Simulation summary

Formula & Symmetry & Theory & Result & observed \\
\hline
MnP-type NiSi & Pnma & PBEsol & energy of formation -0.6 eV per atom & formation enthalpy -86.3 kJ/mol, or -0.447 eV/atom \\
Tb$_2$SiO$_4$Se & Pbcm & r²SCAN & electronic permittivity by r2SCAN 4.80 & - \\